LiCu(SO4)(OH) (P21/m) was studied in r2SCAN+U, where its computed minimum direct band gap equals 2.45 eV.
SrCoNpO5 (C2/c, no. 15) was studied in r2SCAN+U, where its computed minimum direct band gap equals 1.82 eV and its computed band gap including spin-orbit coupling equals 1.35 eV.
KPSeS2 (Immm, no. 71) was studied in HSE06, where its computed minimum direct band gap equals 2.24 eV and its computed band gap including spin-orbit coupling equals 2.19 eV.
PrNdO2Br2 (P4mm, no. 99) was studied in HSE06 (remark: 4f levels left out), where its computed minimum direct band gap equals 5.56 eV.
C28H32N2Si2 (P-1, no. 2) was studied in HSE06, where its computed minimum direct band gap equals 3.23 eV and its computed band gap including spin-orbit coupling equals 3.14 eV.
Within HSE06, Fr2AuBr (R-3m, no. 166) is found to have a computed minimum direct band gap of 3.49 eV, a computed band gap including spin-orbit coupling of 3.02 eV and a computed SOC-corrected minimum direct gap of 3.39 eV.
FrYS2 (P63/mmc) was studied in HSE06, where its computed minimum direct band gap equals 3.50 eV, its computed band gap including spin-orbit coupling equals 2.94 eV and its computed SOC-corrected minimum direct gap equals 3.42 eV.
Within HSE06, DyNiBi (F-43m, no. 216) (remark: 4f levels left out) is found to have a computed minimum direct band gap of 1.17 eV.
MnP2O7 (P-1, no. 2) was studied in HSE06, where its computed minimum direct band gap equals 3.67 eV.
C4H6O4 (P21/c, no. 14) was studied in HSE06, where its computed minimum direct band gap equals 7.03 eV and its computed band gap including spin-orbit coupling equals 7.03 eV.
Within r2SCAN+rVV10, Mg2CdBr6 (P-31m, no. 162) is found to have a computed minimum direct band gap of 4.11 eV.
Within HSE06, Li2CuP2O7 (C2/c, no. 15) is found to have a computed minimum direct band gap of 4.44 eV.
C11H11N5O7 (P-1, no. 2) was studied in HSE06, where its computed minimum direct band gap equals 2.67 eV and its computed band gap including spin-orbit coupling equals 2.58 eV.
Te2BrCl (C2/m) was studied in HSE06, where its computed minimum direct band gap equals 1.51 eV, its computed band gap including spin-orbit coupling equals 1.32 eV and its computed SOC-corrected minimum direct gap equals 1.32 eV.
PtF4 (Cmce) was studied in HSE06, where its computed minimum direct band gap equals 1.94 eV, its computed band gap including spin-orbit coupling equals 2.05 eV and its computed SOC-corrected minimum direct gap equals 2.10 eV.
NaAgAl2S4 (I-42m, no. 121) was studied in r²SCAN, where its computed minimum direct band gap equals 2.72 eV.
Within r²SCAN, Li4PtSiO6 (C2, no. 5) is found to have a computed minimum direct band gap of 3.18 eV and a computed band gap including spin-orbit coupling of 2.96 eV.
Within r2SCAN+U, CrWO4 (Pc, no. 7) is found to have a computed minimum direct band gap of 0.80 eV and a computed band gap including spin-orbit coupling of 0.66 eV.
Cu2NiMn3(PO4)6 (P1, no. 1) was studied in HSE06, where its computed minimum direct band gap equals 1.91 eV.
Within HSE06, Cs3SbBr2F6 (C2/m) is found to have a computed minimum direct band gap of 3.84 eV, a computed band gap including spin-orbit coupling of 3.72 eV and a computed SOC-corrected minimum direct gap of 3.72 eV.
Within r²SCAN, KNpF4 (Cmmm, no. 65) is found to have a computed minimum direct band gap of 1.68 eV and a computed band gap including spin-orbit coupling of 1.46 eV.
Na5Pr4Si4O16F (I-4, no. 82) was studied in HSE06 (remark: 4f levels left out), where its computed minimum direct band gap equals 6.27 eV.
C5H6F6O2 (P1, no. 1) was studied in HSE06, where its computed minimum direct band gap equals 7.66 eV and its computed band gap including spin-orbit coupling equals 7.66 eV.
Within HSE06, Fe3Ge2O8 (P21/c) is found to have a computed minimum direct band gap of 1.91 eV.
ZnSeO3·H2O (P21/c, no. 14) was studied in HSE06, where its computed minimum direct band gap equals 5.93 eV and its computed band gap including spin-orbit coupling equals 5.89 eV.
FeNpI6 (P-31m, no. 162) was studied in HSE06, where its computed minimum direct band gap equals 1.83 eV.
Ag2Bi2Al2S3Cl8 (P-62c, no. 190) was studied in HSE06, where its computed minimum direct band gap equals 2.82 eV, its computed band gap including spin-orbit coupling equals 2.07 eV and its computed SOC-corrected minimum direct gap equals 2.07 eV. In experiments on Ag2Bi2Al2S3Cl8 (P-62c), the band gap is 2.2 eV (powder, diffuse reflectance).
Within r2SCAN+rVV10, C18H24N2O4Pd (P-1) is found to have a computed minimum direct band gap of 2.86 eV.
Within HSE06, AuInSe2 (P-421m, no. 113) is found to have a computed minimum direct band gap of 2.62 eV, a computed band gap including spin-orbit coupling of 2.28 eV and a computed SOC-corrected minimum direct gap of 2.56 eV.
Within HSE06, Na2LiBN2 (C2/m, no. 12) is found to have a computed minimum direct band gap of 3.30 eV and a computed band gap including spin-orbit coupling of 3.10 eV.
RaSrCo2O6 (Amm2, no. 38) was studied in HSE06, where its computed minimum direct band gap equals 2.69 eV and its computed band gap including spin-orbit coupling equals 2.57 eV.
Within HSE06, PrNHCl (P63mc, no. 186) (remark: 4f levels left out) is found to have a computed minimum direct band gap of 4.95 eV.